Calculated properties

A (100) slab of Co3Ru2 (C2/m) (7.2 Å slab) was studied in DFT-r2SCAN, where its DOS near EF (about ±0.2 eV) equals 0.889 states/eV per atom, its spin polarisation near the Fermi level equals -3.39 % and its highest spin magnetic moment among all atomic sites equals 2.092 μB. Within DFT-PBEsol, the (11-20) surface of Hf2ZrNbN4 (R-3m) (7.9 Å film) is found to have a DOS near EF (about ±0.2 eV) of 0.492 states/eV per atom. Within v2-sregTM, a (111) film of TiAl3 (about 9 Å thick) is found to have a DOS near EF (about ±0.2 eV) of 0.406 states/eV per atom. A (11-20) slab of Mo3Ru5 (P-6m2) (6.8 Å slab) was studied in BEEF-vdW, where its DOS near EF (about ±0.2 eV) equals 1.216 states/eV per atom. Within DFT-HSE06, a (10-10) slab of As2GeHf6 (P-62m) (12.4 Å slab) is found to have a DOS near EF (about ±0.2 eV) of 0.477 states/eV per atom. A (100)-oriented slab of Al2Au2Zr (approx. thickness 8 Å, Sn instead of the outermost Al) was studied in rMS-RPBEl, where its DOS near EF (about ±0.2 eV) equals 0.521 states/eV per atom. Within r2SCAN+rVV10, the (111) surface of Ni2As (Fm-3m) (15.6 Å film) is found to have a DOS near EF (about ±0.2 eV) of 0.802 states/eV per atom. NNi2Ti6 (C2/m) was studied in HISS, where its DOS near EF (about ±0.2 eV) equals 0.477 states/eV per atom. Within r2SCAN+D3(BJ), a sheet of Fe3GeTe2 (P63/mmc) (2 layers) is found to have a DOS near EF (about ±0.2 eV) of 0.424 states/eV per atom, a spin polarisation near the Fermi level of 24.52 % and a highest spin magnetic moment among all atomic sites of 2.828 μB. Within DFT-r2SCAN, a sheet of TaSn2Se6 (C2/m) (2 layers) is found to have a DOS near EF (about ±0.2 eV) of 0.186 states/eV per atom. Within DFT-r2SCAN, LaSi4Sr (I-4m2) is found to have a DOS near EF (about ±0.2 eV) of 0.295 states/eV per atom. Hf3TaFe4 (P4/mmm) was studied in r2SCAN+rVV10, where its DOS near EF (about ±0.2 eV) equals 0.446 states/eV per atom, its spin polarisation near the Fermi level equals 53.40 % and its highest spin magnetic moment among all atomic sites equals 1.266 μB. Within DFT-HSE06, a (001)-oriented slab of Bi2Pd5Sr (slab thickness of about 12 Å, indexed in the ordered cell, Bi atoms nearest the surface replaced with Sb) is found to have a DOS near EF (about ±0.2 eV) of 0.473 states/eV per atom. The (111) surface of Pu3Ga (Pm-3m) (5.1 Å film) was studied in DFT-PBEsol (remark: not the ground state), where its DOS near EF (about ±0.2 eV) equals 4.270 states/eV per atom and its spin polarisation near the Fermi level equals 80.44 %. PrAgSb2 (P4/nmm) was studied in DFT-r2SCAN, where its DOS near EF (about ±0.2 eV) equals 0.325 states/eV per atom, its spin polarisation near the Fermi level equals 28.03 % and its highest spin magnetic moment among all atomic sites equals 2.105 μB. Measurements on PrAgSb2 (P4/nmm) find an ordered moment of 2.95 μB (for Pr, 1.4 K, neutron powder diffraction). Within DFT-r2SCAN, a (10-10) slab of Al3Nb2Ru (P63/mmc) (8.9 Å slab) is found to have a DOS near EF (about ±0.2 eV) of 0.584 states/eV per atom.